Calculated properties

According to r2SCAN+U, Sr16MgCo7Nb8O48 [R-3] has an atomic volume of 12 Å³/atom.

According to GW (G₀W₀@r2SCAN), Zr3SiO8 [I-42m, no. 121] (start: r²SCAN) has a calculated bandgap energy of 6.2 eV.

At the r2SCAN+rVV10 level, Bi2MgO4 [C2/m, no. 12] shows a volumetric mass density of 8.17 g/cc, an energy relative to competing phases of 52 meV per atom and a cohesion energy of 4.39 eV atom⁻¹.

According to r2SCAN, Ag2CuPSe4 [I-4, no. 82] has a ΔH_f of -0.2 eV atom⁻¹.

According to r2SCAN, NiFeGaO4 [P4_122, no. 91] has an atomic volume of 10 Å³/atom.

According to r2SCAN, a (210)-oriented MgCu4Sn surface [F-43m, no. 216] has a surface energy σ of 1.4 J/m².

At the r2SCAN+rVV10 level, K2NaGaAs2 [Ibam, no. 72] shows a ΔH_f of -0.7 eV atom⁻¹.

According to r2SCAN+rVV10, a (100)-oriented Cd5OS4 surface [I-4m2, no. 119] (atoms: as cut) has a VBM depth below vacuum (semi-local functional) of 5.48 eV and an electron affinity E_ea calculated with a semilocal XC functional of 4.33 eV.

According to r2SCAN+rVV10, Ca3Cu2Sn2P4 [P-3m1, no. 164] has a magnetic moment of 0.0 Bohr magnetons per atom.

At the the study of a defect (r2SCAN, against HSE06's band edges) level, Bi incorporated on the Zr sublattice (Bi_Zr) in Zr3O3N2 [Cmcm, no. 63] shows a defect formation energy at mid-gap under the most favorable growth conditions of 4.86 eV.

At the r2SCAN+rVV10 level, CaPrCrO4 [Cmc2_1, no. 36] shows an atomic volume of 12 Å³/atom.

At the r2SCAN+rVV10 level, a (001)-oriented AgScTe2 surface [P-42_1m, no. 113] shows an electron affinity E_ea calculated with a semilocal XC functional of 4.31 eV and a VBM depth below vacuum (semi-local functional) of 4.86 eV.

According to r2SCAN, a neutral vacant O site (Va_O) in Nd2HgO4 [C2/m, no. 12] (O-rich growth conditions) has a formation enthalpy of 2.5 eV.

According to r2SCAN, Sc2Mg2Co [I4/mmm] has an atomic volume of 20 Å³/atom.

At the an optimally tuned hybrid (PBE-based) level, Sr2Bi2O2Te3 [C2/m, no. 12] shows an optimally tuned short-range exact-exchange fraction of 26.9 % and a quadratic spread of the Wannier function used to tune the functional of 3.56 Å².

At the r2SCAN level, a (001)-oriented Rh5Ga6 surface [Immm, no. 71] shows a vacuum work function of 4.7 eV.

At the r2SCAN, averaged at 300 K, over all directions level, low-temperature Cu7PS6 shows an average hole effective mass of 5.14 mₑ.

At the r2SCAN level, a (10-10)-oriented Y3GaN2 surface [P6_3/mmc, no. 194] (remark: on (10−10), nearest to Y) shows an energy of the H2 dissociation transition state with the r2SCAN functional of 0.00 eV.

At the r2SCAN level, Pd2CuAl4 [P4/mmm, no. 123] shows a ΔH_f of -0.6 eV atom⁻¹.

According to the single-layer tool (HSE06, on r2SCAN+rVV10's structure), Y2Te2Se [R-3m, no. 166] has an isolated monolayer bandgap (HSE06) of 1.64 eV.

According to r2SCAN, a (213)-oriented PdPt3 surface [I4/mmm, no. 139] has a vacuum work function of 5.4 eV.

At the r2SCAN level, GaIrO4 [P2_1/c, no. 14] shows a ΔH_f of -1.4 eV atom⁻¹.

At the the RPA on the volume (on r2SCAN's orbitals) level, Nb3Rh [Pm-3n, no. 223] shows a RPA equilibrium volume of 16.97 Å³/atom. Measurements on it find a volume of 16.73 Å³/atom (diffraction).

At the r2SCAN level, a (11-20)-oriented Ta6Nb surface [R-3, no. 148] shows a vacuum work function of 4.1 eV.

According to r2SCAN, Mg4MnPd15 [P4/mmm, no. 123] has a ΔH_f of -0.4 eV atom⁻¹.

At the r2SCAN level, PdZr7Ge8O32 [C2, no. 5] shows an atomic volume of 10 Å³/atom.

At the HSEsol level, Mg2Ge3O8 [P4_332, no. 212] shows an atomic volume of 11 Å³/atom.

At the r2SCAN+rVV10 level, ZnAlAsSe [Pmm2, no. 25] shows an E_b (hydrogenic donor) of 26.6 meV, an effective donor Bohr radius a_D of 26.6 angstrom and a static permittivity ε_s in the screened Coulomb potential of a point charge of 10.1.

According to r2SCAN, a (120)-oriented ordered ZnTe0.2Se0.8 surface [I-4, no. 82] has a surface energy σ of 0.4 J/m².

At the the study of doping limits (r2SCAN, against HSE06's band edges) level, BiBO3 [P21/c] shows a p-type dopability limit above the valence band edge of 0.76 eV.

According to HSEsol, RuIn32As7P24 [P1, no. 1] (remark: the magnetic order is undecided) has a magnetic moment of 0.0 Bohr magnetons per atom.

According to G0W0 with the Bethe-Salpeter equation (from r2SCAN), Te2SeO7 [Pmn2_1, no. 31] (remark: estimated for the indirect exciton, with the direct one at 4.64 eV) has a calculated E_g^opt (G0W0+BSE) of 4.54 eV.